Simulation summary

Task: estimate the r2SCAN+rVV10 result for Zn2As (P4/nmm).
Answer: DOS within ~0.2 eV of EF 0.298 states/eV per atom

Task: estimate the BEEF-vdW result for LaNiAl2 (Cmcm).
Answer: volume per atom 20.0 Å³/atom

Q: What does PBEsol give for SnHg3STe3 (Pmm2)?
A: The mass per unit volume is 8.907 g/cm^3, the mean nearest-neighbor separation is 2.835 Å, the unit cell dimension a is 4.215 Å, the unit-cell parameter b is 8.466 Å, the length of lattice vector c is 5.932 Å and the average distance from the Hg site to its first coordination shell is 2.974 Å.

Q: What does PET-OMAD-S+D3(BJ) (machine-learned potential) give for SrLu2O4 (strontium lutetium oxide) (Cmcm)?
A: The mean phonon thermal conductivity κph at a temperature of 300 K is 3.164 W m-1 K-1 and the directionally averaged lattice thermal conductivity at 300 K without isotope scattering is 3.167 W m-1 K-1.

Task: estimate the r2SCAN+rVV10 result for CoSn2 (cobalt distannide) (I4/mcm).
Answer: DOS within ~0.2 eV of EF 0.447 states/eV per atom

Q: What does PBEsol+SOC give for NiAg (R-3m) (remark: doubtful)?
A: The net magnetic moment μ is 0.26 Bohr magnetons per atom.

Task: estimate the SevenNet-0 (machine-learned potential) result for BaVF6 (R-3m).
Answer: incompressibility 50 GPa

In experiments on WO3 (P21/c), the volume is 13.22 Å³/atom (diffraction).
Task: estimate the MACE-MPA-0 (machine-learned potential) result for WO3 (tungsten trioxide) (Pnma).
Answer: volume per atom 14.3 Å³/atom

Q: What does PBEsol give for hexagonal close-packed potassium?
A: The lowest optical-branch frequency at the BZ center (negative for an imaginary mode) is 30.21 1/cm.

Q: What does r2SCAN give for Cs2LiTlCl6 (Fm-3m) (+1% biaxial strain in the (001) plane)?
A: The strain energy Es is 0.600 meV atom⁻¹ and the average in-plane stress (σxx + σyy)/2 (tensile > 0) is 0.327 GPa.

Q: What does PBEsol give for Zn3Sc2O6 (R3m)?
A: The static k value is 15.7.

Task: estimate the r2SCAN result for HfNb2RuN4 (P3m1).
Answer: formation energy per atom -0.83 eV per atom

Task: estimate the r2SCAN result for Ag5Pd (R32).
Answer: lowest optical-branch frequency at the BZ center (negative for an imaginary mode) 70.33 1/cm

Q: What does r2SCAN+SOC give for In3Al2P2As3 (R3m)?
A: The calculated bandgap energy is 1.02 eV.

Task: estimate the PET-OMAD-S (machine-learned potential) result for SiSn (Pmma) (+1.2% biaxial strain parallel to (001)).
Answer: volume per atom 26.9 Å³/atom

Task: estimate the r2SCAN50+SOC result for Sr4SSe3 (R-3m).
Answer: volume per atom 29.7 Å³/atom

Task: estimate the HISS result for V2Pt (Fmmm) (lattice fixed to that of V2Ni).
Answer: DOS within ~0.2 eV of EF 0.631 states/eV per atom and ⟨vF⟩ 5.216 10⁵ m/s

Task: estimate the SevenNet-0 (machine-learned potential) result for CaZnSiTe4 (I-4).
Answer: highest Γ-point phonon frequency of the simulation cell 350.6 1/cm

Task: estimate the LDA result for Sn2TaSe4Te2 (C2/m).
Answer: volume per atom 25.5 Å³/atom

Q: What does PET-OMat-S (machine-learned potential) give for PtCu3 (R-3m) (remark: without LO-TO splitting)?
A: The ω_max(Γ) is 247 1/cm.

Task: estimate the GFN1-xTB (tight binding) result for GaAl3P3Sb (Cm) (-1% uniaxial strain along [010]).
Answer: strain energy Es 0.684 meV atom⁻¹ and σ (uniaxial, tension positive) -0.975 GPa

Q: What does MACE-MPA-0 (machine-learned potential) give for Rb4Pd2As3P (Pm)?
A: The formation energy per atom is -0.52 eV per atom.

Q: What does LDA give for HgZnSeTe (Cc) (remark: doubtful: it includes the strain energy of another functional's geometry)?
A: The formation energy per atom is -0.35 eV per atom.

Q: What does r2SCAN give for KAg3ZrSe4 (P-43m) (-0.8% uniaxial strain along [110])?
A: The lowest optical-branch frequency at the BZ center (negative for an imaginary mode) is 36.13 1/cm.